DFT results

With HSE06, we obtain for Pd2InSb (P21/c) a calculated band-gap energy of 0.00 eV.
Calculations on Zn3CdSe4 (Amm2) with HSE06 yield a calculated band-gap energy of 2.10 eV. When Zn3CdSe4 (alloy, F-43m) is measured, the band gap is 2.46 eV (film, 15 K, photoluminescence).
With evGW0@r²SCAN, we obtain for hexagonal LaH3O3 a calculated band-gap energy of 6.06 eV.
With HSE06, we obtain for La2CoSi (R3m) a calculated band-gap energy of 0.00 eV.